First-principles data

Q: What does PET-OMat-S (machine-learned potential) give for C (R-3)?
A: The cell volume per atom is 5.7 Å³ per atom.
In experiments on C (Fd-3m), the volume is 5.67 Å³/atom (293 K, diffraction).

Task: estimate the PBEsol result for Re₇W (Pmmm) (under uniaxial strain of +3% in the [100] direction, other dimensions fixed).
Answer: mean density of states in a window of roughly ±0.2 eV centred on EF 0.827 states/eV per atom, strain energy 24.13 meV per atom and uniaxial stress σ (positive in tension) 16.84 GPa

Q: What does rev-vdW-DF2 give for manganese disulfide (MnS₂) (Pa3̄)?
A: The mean density of states in a window of roughly ±0.4 eV centred on EF is 0.625 states/eV per atom, the spin polarization ratio near the Fermi energy is -94.57 % and the largest local spin magnetic moment μ_spin is 1.102 μB.
In the lab, MnS2 (pyrite, Pa-3) shows an ordered moment of 5 μB (for Mn).

Q: What does PBE+D3 give for tin monoxide (SnO) (Pmn2₁) (sheared by +1.8% between the [001] and [100] axes) (remark: doubtful: it relaxed to a cell whose proportions differ from the given one's by over 8%)?
A: The strain energy is 0.476 meV per atom and the shear stress τ is 0.406 GPa.

Q: What does LDA give for rock salt lead selenide?
A: The relative total energy (Pm3̄m phase taken as zero) is -199.4 meV per atom.

Q: What does LDA give for Si₂GeO₆ (C222) ((001) biaxial strain, ε = -2%) (remark: doubtful)?
A: The orientationally averaged effective hole mass (harmonic average) is 2.337 m0.

Q: What does PBEsol give for rock salt yttrium monoselenide ((001) biaxial strain, ε = -3%) (remark: without LO-TO splitting)?
A: The highest optical phonon frequency at Γ is 254 cm⁻¹.

Task: estimate the PBEsol result for Ni₄ZrSrP₄ (C2/m) (external pressure of 9 GPa).
Answer: longest Ni bond length in the first coordination shell 2.298 Å and volumetric change -4.958 %

Q: What does PET-OMat-S (machine-learned potential) give for NbSTe (F-43m)?
A: The cell volume per atom is 24.9 Å³ per atom.

Task: estimate the LDA result for LaMnRuSi2 (I-4m2) (-1.5% uniaxial strain along [100]).
Answer: mean density of states in a window of roughly ±0.2 eV centred on EF 0.693 states/eV per atom, spin polarization ratio near the Fermi energy -23.68 % and largest local spin magnetic moment μ_spin 2.279 μB

Q: What does PBE+D3(BJ) give for GaIn₂Se₄ (P3m1)?
A: The formation energy from the elements is -0.44 eV atom⁻¹.

Task: estimate the PBEsol result for a nanosheet of cadmium iodide (CdI₂).
Answer: formation energy from the elements -0.77 eV atom⁻¹

Q: What does GLLB-SC give for ScAuO₂ (P6₃/mmc) ((0001) biaxial strain, ε = +3%)?
A: The me* is 0.71 m0.

Q: What does PBE give for delta3-molybdenum mononitride ((0001) biaxial strain, ε = -1%)?
A: The length of lattice vector a is 5.696 Å, the cell length c is 5.694 Å, the crystal density is 9.131 g/cm^3, the avg. NN distance rNN is 2.144 Å, the distance from nitrogen to the closest atom in its first coordination shell is 2.127 Å and the longest N bond length in the first coordination shell is 2.223 Å.
As measured, unstrained MoN (hexagonal) has a density of 9.18 g/cm³ (theoretical (full) density). As measured, unstrained MoN (hexagonal, N superlattice, P63mc) has a = 5.725, c = 5.608 Å.

Task: estimate the PBEsol result for antiperovskite Fe₃MnN (-1% [110] uniaxial strain).
Answer: spin polarization ratio near the Fermi energy -13.25 %, largest local spin magnetic moment μ_spin 3.505 μB, strain energy 0.362 meV per atom and uniaxial stress σ (positive in tension) -0.896 GPa

Task: estimate the HSE06 result for PbBa₂P₂ (P4̄m2).
Answer: computed smallest direct gap 0.496 eV

Task: estimate the PBEsol result for SnNiCu₂ (F4̄3m).
Answer: length of lattice vector a 5.968 Å, crystal density 9.514 g/cm^3 and avg. NN distance rNN 2.584 Å

Task: estimate the LDA result for SiCl3 (C2/m) (+6.75% shear strain between [010] and [100]).
Answer: wavenumber of the lowest-lying optical phonon at the Brillouin zone centre (negative if imaginary) 33.26 cm⁻¹

Task: estimate the rev-vdW-DF2 result for Nb3SnS8 (P-4m2).
Answer: formation energy from the elements -0.70 eV atom⁻¹

Task: estimate the PBE+D3 result for AlGaIn₂O₆ (Cm).
Answer: orientationally averaged effective hole mass (harmonic average) 3.584 m0

Q: What does PBEsol give for Ru₄LaGdSi₄ (Cmmm) ((010) biaxial strain, ε = +0.5%)?
A: The cell volume per atom is 17.0 Å³ per atom.

Task: estimate the PBEsol result for yttrium scandate (YScO₃) (R3̄c).
Answer: orientationally averaged effective hole mass (harmonic average) 0.757 m0

Q: What does PBE give for In7AlP2As6 (Pm)?
A: The distance from indium to the closest atom in its first coordination shell is 2.575 Å and the longest In bond length in the first coordination shell is 2.690 Å.

Q: What does MACE-MPA-0+D3(BJ) (machine-learned potential) give for Hf2SnSiO8 (I-4m2)?
A: The B0 is 206 GPa.

Task: estimate the WC result for HfZrSe4 (P-4m2) (at 3 GPa).
Answer: computed Eg 0.24 eV

Task: estimate the PBE result for Sn₂CuAg₅ (Immm) ((010) biaxial strain, ε = +2.4%).
Answer: length of lattice vector a 3.699 Å, cell length b 4.210 Å, cell length c 21.03 Å, crystal density 8.518 g/cm^3, avg. NN distance rNN 2.845 Å and distance from tin to the closest atom in its first coordination shell 3.049 Å

Task: estimate the PBEsol result for IrPtNi6Si8 (Pm) (-1.2% biaxial strain in the (001) plane).
Answer: length of lattice vector a 5.135 Å, cell length b 3.348 Å, cell length c 11.55 Å, crystal density 8.063 g/cm^3, avg. NN distance rNN 2.289 Å and distance from platinum to the closest atom in its first coordination shell 2.355 Å

Task: estimate the LDA result for AlGa₃N₄ (Pm).
Answer: me* 0.22 m0

Task: estimate the rSCAN result for Ni₂CoFeB₄ (Pmm2).
Answer: computed Eg 0.00 eV

Task: estimate the PBEsol result for Cd₅HgTe₆ (Cm).
Answer: me* 0.03 m0

Q: What does PBEsol give for GeSiO₄ (I4₁md)?
A: The orientationally averaged effective hole mass (harmonic average) is 1.254 m0.

Q: What does PBEsol give for Zn₂NiPd (P4/mmm) (-1.6% [110] uniaxial strain)?
A: The mean density of states in a window of roughly ±0.2 eV centred on EF is 0.498 states/eV per atom and the average Fermi velocity is 5.251 10⁵ m/s.